Compound & Symmetry & Case & experimental value & Theory & Remark & Result \\
\hline
HfNb$_{3}$C$_{4}$ & P$\bar{4}$3m & - & - & PET-OMAD-S (machine-learned potential) & without LO-TO splitting & highest-frequency Γ mode without LO–TO splitting 704 1/cm \\
BiTaO$_{4}$ & I4$_{1}$/a & on the lattice of BiVO4 & - & WC & - & electron effective mass m* 1.01 m0 \\
Ag$_{2}$ZnSiSe$_{4}$ & P1 & - & - & MACE-MPA-0+D3(BJ) (machine-learned potential) & - & volume per atom 23.2 A^3/atom \\
Ge5Si3 & P3m1 & +0.5% uniaxial strain along [11-20] & - & GFN1-xTB (tight binding) & - & volume per atom 23.5 A^3/atom \\
CrSe$_{2}$ & Fd$\bar{3}$m & - & - & rev-vdW-DF2 & - & density 5.734 g/cc; average nearest-neighbor distance 2.481 angstrom; a 9.909 angstrom; shortest distance between chromium and a neighbouring atom 2.481 angstrom \\
Y3InN4 & I4/mmm & - & - & r²SCAN & - & volume per atom 14.2 A^3/atom \\
YSc$_{2}$BN$_{4}$ & I$\bar{4}$m2 & - & - & PET-OMAD-S (machine-learned potential) & - & lowest zone-centre optic mode frequency (negative when imaginary) -547.9 1/cm \\
InSc$_{2}$BN$_{4}$ & Cm & on the lattice of InGa2BN4 & - & PBE & - & average nearest-neighbor distance 1.790 angstrom; average of the 4 shortest interatomic distances from the Sc site 2.035 angstrom \\
GeSi5N8 & I-4 & - & - & PBE & doubtful & hole conductivity effective mass (directional harmonic mean) 1.293 m0 \\
Ta$_{4}$NiAl$_{11}$ & C222 & - & - & EAM (force field) & doubtful: it relaxed to a cell whose proportions differ from the given one's by over 8% & lowest zone-centre optic mode frequency (negative when imaginary) -31.84 1/cm \\
Ag$_{2}$InAlO$_{4}$ & P$\bar{6}$m2 & - & - & PBE & - & volume per atom 13.3 A^3/atom \\
rock-salt BaTe & Fm$\bar{3}$m & - & density 5.13 g/cm³ (298 K), a = 6.986 Å (NaCl type) & PBEsol & - & density 5.257 g/cc; average nearest-neighbor distance 3.472 angstrom; a 6.943 angstrom; average of the 6 shortest interatomic distances from the Ba site 3.472 angstrom \\
Na$_{2}$NbSbO$_{6}$ & R$\bar{3}$ & R-3 order with 100% unlike pairs & - & PBE & doubtful & hole conductivity effective mass (directional harmonic mean) 4.934 m0 \\
TaNb$_{2}$V$_{2}$N$_{5}$ & R3m & at 2 GPa & - & PBEsol & - & N(E) within ~0.2 eV of E$_{F}$ 0.637 states/eV per atom \\
rock-salt YN & Fm$\bar{3}$m & - & volume 14.65 Å³/atom (diffraction) & PBEsol & - & volume per atom 14.2 A^3/atom \\
CaMgGe2Si2 & R3m & -4.5% uniaxial strain along [1-100] & - & PET-MAD-S 1.6 (machine-learned potential) & - & volume per atom 20.8 A^3/atom \\